First-principles data

MoRuCu [I4mm] / r2SCAN meta-GGA / basal-plane ρλ 9.900 10⁻¹⁶ Ω m² / ρλ figure of merit for c-axis transport 13.46 10⁻¹⁶ Ω m²
rhombohedral Ta<sub>2</sub>CSe<sub>2</sub> [R-3m, #166] / r2SCAN+D3(BJ) (remark: without LO-TO splitting) / highest Γ-point phonon frequency 583 cm⁻¹
tetragonal ScNb<sub>2</sub>Zn [P4/mmm, #123] / BEEF-vdW / density of states within about 0.2 eV of the Fermi energy 1.156 states/eV per atom
monoclinic Cs<sub>2</sub>GaScO<sub>4</sub> [P2/m, #10] / r2SCAN meta-GGA / effective mass of electrons 0.45 mₑ
LiAgCu [P3m1] / HSEsol+SOC / calculated bandgap 0.00 eV
rhombohedral Lu<sub>2</sub>IrNi<sub>3</sub> [R-3m, #166] / r2SCAN meta-GGA (remark: without LO-TO splitting) / highest Γ-point phonon frequency 284 cm⁻¹
hexagonal RbC [P-62m, #189] / r2SCAN meta-GGA / lowest zone-center optical phonon frequency (negative if imaginary) -33.93 cm⁻¹ / average high-frequency dielectric constant 2.639 / direction-averaged n(0) 1.625 / optical birefringence (extraordinary minus ordinary) 0.087
rhombohedral BaHfBi<sub>2</sub> [R-3m, #166], +2% biaxial strain in the (0001) plane, other dimensions held / r2SCAN meta-GGA / lowest zone-center optical phonon frequency (negative if imaginary) 64.96 cm⁻¹
beta-titanium(III) bromide, at 2 GPa / r2SCAN+D3(BJ) / relative volume variation -8.911 %
beta-tantalum heminitride / r2SCAN meta-GGA / volume 13.3 Å³/atom
trigonal Mg<sub>2</sub>SiO<sub>4</sub> (dimagnesium silicate) [P-3m1, #164], +3% biaxial strain in the (0001) plane / r2SCAN meta-GGA / lattice parameter a 6.117 angstrom / c-axis lattice parameter 4.727 angstrom / theoretical density 3.050 g/cm³ / average nearest-neighbor distance ⟨d<sub>NN</sub>⟩ 1.782 angstrom / minimum first-shell distance around O 1.616 angstrom / distance from oxygen to the furthest atom in its first coordination sphere 1.659 angstrom; vs measured: unstrained Mg2SiO4 (olivine, Pnma): density 3.2136 g/cm³ (298 K, X-ray diffraction)
trigonal SnSbAsO<sub>6</sub> [P312, #149] / DFT (PBEsol) / directionally averaged hole effective mass (harmonic mean) 0.566 mₑ / arithmetic mean of the Voigt and Reuss shear moduli 47.15 GPa / polycrystalline Young's modulus (Hill) 124.0 GPa / elastic stiffness constant C<sub>11</sub> 243.9 GPa / elastic stiffness constant C<sub>12</sub> 121.5 GPa
orthorhombic ZrTi<sub>3</sub>N<sub>2</sub> [Imma, #74], at 8 GPa / MS-PBEl / density of states within about 0.4 eV of the Fermi energy 0.489 states/eV per atom
cubic TiPtCuIn [F-43m, #216] / r2SCAN meta-GGA / theoretical density 11.06 g/cm³ / average nearest-neighbor distance ⟨d<sub>NN</sub>⟩ 2.738 angstrom / lattice parameter a 6.324 angstrom / average distance from the Pt site to its 8 nearest neighbors 2.738 angstrom
hexagonal Mg<sub>3</sub>AgGa<sub>2</sub>Al<sub>3</sub> [P-62m, #189] / DFT (PBEsol) / volume 18.2 Å³/atom
orthorhombic tricopper germanide, +1.5% biaxial strain in the (001) plane, other dimensions held / r2SCAN meta-GGA / density of states within about 0.2 eV of the Fermi energy 0.264 states/eV per atom / strain energy 5.146 meV/atom / direction-averaged in-plane stress σ<sub>ip</sub> (positive for tension) 4.326 GPa
rhombohedral Ti<sub>3</sub>N<sub>2</sub> [R3m, #160] / AM05 / density of states within about 0.2 eV of the Fermi energy 0.724 states/eV per atom
monoclinic KTlCu<sub>4</sub>Nb<sub>2</sub>S<sub>8</sub> [Pm, #6], +1% biaxial strain in the (100) plane / r2SCAN meta-GGA / strain energy 0.623 meV/atom / direction-averaged in-plane stress σ<sub>ip</sub> (positive for tension) 0.406 GPa
triclinic SnB<sub>2</sub>ZrS<sub>3</sub>O<sub>3</sub> [P1, #1] / PBE0-1/3 / calculated lowest direct band-gap energy E<sub>dir</sub> 4.446 eV / arithmetic mean of the Voigt and Reuss shear moduli 19.62 GPa / polycrystalline Young's modulus (Hill) 50.84 GPa / ν<sub>H</sub> 0.296 / v<sub>L</sub> (polycrystal) 4.426 km/s / polycrystalline transverse sound velocity 2.385 km/s
ZrWSi [Fmmm] / DFT (PBEsol) / density of states within about 0.2 eV of the Fermi energy 0.682 states/eV per atom / arithmetic mean of the Voigt and Reuss shear moduli 111.8 GPa / polycrystalline Young's modulus (Hill) 282.3 GPa / orientationally averaged unscreened plasma frequency 3.643 eV / product of resistivity and electron mean free path, averaged over directions 14.40 10⁻¹⁶ Ω m² / ν<sub>H</sub> 0.262
tetragonal KHCl<sub>2</sub> [I4/mcm, #140] / PET-OMat-S+D3(BJ) (machine-learned potential) / E<sub>form</sub> -1.52 eV/atom
D019 Fe<sub>3</sub>Sn [P6<sub>3</sub>/mmc, #194], +2.4% biaxial strain in the (0001) plane, other dimensions held / PBEsol+DMFT / max. long-lived d moment (PM state) 2.022 μ_B / max. d-shell μ<sub>inst</sub> 2.457 μ_B
tetragonal BaZrO<sub>3</sub> (barium zirconium oxide) [I4/mcm, #140], +3% shear strain between [110] and [001] / DFT-LDA / calculated bandgap 3.02 eV; vs measured: unstrained BaZrO3 (cubic perovskite, Pm-3m): band gap 4.74 eV (UV-visible transmittance)
TaCr2 [Fd-3m], -2% uniaxial strain along [111] / HSE06 hybrid DFT / lowest zone-center optical phonon frequency (negative if imaginary) 154.9 cm⁻¹
stannite Ag<sub>2</sub>ZnSiS<sub>4</sub> / WC / volume 20.2 Å³/atom
orthorhombic Ti<sub>6</sub>C [Cmmm, #65] / MS-PBEl / density of states within about 0.2 eV of the Fermi energy 0.756 states/eV per atom
ZnIn2Cl4 [C2/m] / rVV10 / directionally averaged hole effective mass (harmonic mean) 1.058 mₑ / arithmetic mean of the Voigt and Reuss shear moduli 8.02 GPa / polycrystalline Young's modulus (Hill) 21.11 GPa / ν<sub>H</sub> 0.316
hexagonal Sc<sub>3</sub>ZnAl<sub>3</sub>Si<sub>2</sub> [P-62m, #189] / TPSS / calculated bandgap 0.00 eV
stannite copper cadmium tin sulphide, +2.4% uniaxial strain along [001] / LAK / calculated lowest direct band-gap energy E<sub>dir</sub> 0.544 eV; vs measured: unstrained Cu2CdSnS4 (stannite, I-42m): band gap 1.29 eV (direct)
tetragonal TiVN [P4/nmm, #129] / DFT (PBEsol) / density of states within about 0.2 eV of the Fermi energy 0.464 states/eV per atom / arithmetic mean of the Voigt and Reuss shear moduli 137.2 GPa / polycrystalline Young's modulus (Hill) 346.7 GPa / elastic stiffness constant C<sub>11</sub> 402.2 GPa / elastic stiffness constant C<sub>12</sub> 187.3 GPa / elastic stiffness constant C<sub>13</sub> 143.3 GPa
trigonal MgCd<sub>2</sub>S<sub>3</sub> [P3m1, #156] / HSE06 hybrid DFT / lattice parameter a 4.124 angstrom / c-axis lattice parameter 20.01 angstrom / theoretical density 3.891 g/cm³ / average nearest-neighbor distance ⟨d<sub>NN</sub>⟩ 2.503 angstrom
orthorhombic Fe<sub>3</sub>Co<sub>2</sub> [Fmmm, #69] / HSE06 hybrid DFT / density of states within about 0.4 eV of the Fermi energy 0.311 states/eV per atom / spin polarization around the Fermi energy -30.92 % / maximum spin magnetic moment on a single atom 3.101 μ_B